First-principles data

- tetragonal Ir-Rh compound Ir<sub>2</sub>Rh(001) slab [I4<sub>1</sub>/amd, tetragonal], 5.7 Å film: optB86b-vdW density of states within about 0.2 eV of the Fermi level 1.432 states/eV per atom
- tetragonal magnesium copper oxide MgCu<sub>5</sub>O<sub>8</sub> [I-4m2, tetragonal], Ag atom occupying a Cu lattice site (Ag<sub>Cu</sub>) (4-fold site), 1 in 10: DFT-PBEsol (remark: not the ground state) density of states within about 0.4 eV of the Fermi level 0.673 states/eV per atom, spin polarisation near the Fermi level 28.45 %, net spin moment of the cell 11.87 μB, largest spin moment on one atom 0.701 μB
- HfPtPdCu [I-4m2], (100) surface, 9.9 Å film: DFT (r2SCAN) work function 4.44 eV
- Rb [I4/mmm]: DFT (r2SCAN) volume 95.0 Å³ per atom; vs lab value: Rb (Im-3m): volume 88.14 Å³/atom (77 K, diffraction)
- hexagonal calcium indium oxide Ca<sub>3</sub>InO(11-20) slab [P6<sub>3</sub>/mmc, hexagonal], 6.8 Å film: DFT (r2SCAN) surface energy 0.90 J/m²
- tetragonal Rh-Co-Al compound Rh<sub>3</sub>CoAl<sub>4</sub> [P4/mmm, tetragonal]: hybrid DFT (HSE06) magnetic moment 0.13 μB per atom
- tetragonal Pb<sub>3</sub>SnS<sub>2</sub>Se<sub>2</sub> [P4/mmm, tetragonal]: DFT-PBEsol formation energy -0.51 eV per atom
- Tl2RuCl2Br4 [C2/m], (110) surface, 11.3 Å film: hybrid DFT (HSE06) magnetic moment 0.22 μB per atom